DFT results

calcium tellurite (P6_3mc)
functional: r²SCAN
calculated band gap: 4.7 eV

RhCuO2 (R-3m), temperature: 300
functional: Boltzmann equation in PET-OMat, on a structure that the potential relaxed and DFT didn't
share of the lattice thermal conductivity that is tunnelling between modes at 300 K by the Boltzmann equation in a learned potential: 0.38 %
share of the heat-carrying phonons' scattering that is by four-phonon collisions at 300 K by the Boltzmann equation in a learned potential: 26.3 %
free path beyond which half of the heat is carried at 300 K by the Boltzmann equation in a learned potential: 35.3 nm
lattice thermal conductivity along a at 300 K by the Boltzmann equation in a learned potential: 28.06 W/(m K)
lattice thermal conductivity along b at 300 K by the Boltzmann equation in a learned potential: 28.06 W/(m K)
lattice thermal conductivity along c at 300 K by the Boltzmann equation in a learned potential: 26.46 W/(m K)

calcium carbide (Pa-3)
functional: r²SCAN
volume: 17 Å³ per atom
observed: CaC2 (P-1): volume = 16.32 Å³/atom (diffraction)

Ir2Sb3 (P6_3/mmc)
functional: GGA-PBEsol
density: 11.87 g/cm³
energy above competing phases: 198 meV/atom
states at Fermi level: 0.44 per eV per atom

Ir3Si5 (P-4n2)
functional: GGA-PBEsol
energy of formation: -0.3 eV per atom

H-type lanthanum disilicate
functional: r2SCAN0
calculated least direct gap: 8.06 eV
density: 5.16 g/cm³
energy above competing phases: -50 meV/atom
observed: La2Si2O7 (monoclinic, P21/c): density = 4.85 g/cm³

KOF (I4mm)
functional: the Bethe-Salpeter equation for an X-ray absorption spectrum (on r2SCAN's bands)
cross-section at the first peak of the O K edge by the Bethe-Salpeter equation: 7.69 Mb

Ag2SiAs2 (I-42d), (112) surface
functional: r²SCAN
remark: may be polar
surface energy: 0.7 J/m²

cinnabar-type mercury selenide, temperature: 600, bands: hse06, carriers: electrons, doping: 19
functional: r2SCAN's bands fitted to HSE06's (with spin-orbit coupling)
band gap of the bands used, in HSE06 with spin-orbit coupling: 1.40 eV

Al4Ba4Ge3Si (P-6m2)
functional: r2SCAN+rVV10
density: 4.47 g/cm³
energy above competing phases: 1 meV/atom
cohesive energy: 3.97 eV/atom
states at Fermi level: 0.46 per eV per atom

La2MnTiO6 (P21/c)
functional: r2SCAN+U
remark: without scattering by spins
lattice thermal conductivity along a at 300 K by the Boltzmann equation in r2SCAN+U: 3.75 W/(m K)
lattice thermal conductivity along b at 300 K by the Boltzmann equation in r2SCAN+U: 2.82 W/(m K)
lattice thermal conductivity along c at 300 K by the Boltzmann equation in r2SCAN+U: 3.85 W/(m K)
lattice thermal conductivity in its best direction at 300 K by the Boltzmann equation in r2SCAN+U: 3.86 W/(m K)
mean lattice thermal conductivity with one isotope of each element at 300 K by the Boltzmann equation in r2SCAN+U: 3.44 W/(m K)

Au2S (Pn-3m), (110) surface
functional: r²SCAN
surface energy: 0.5 J/m²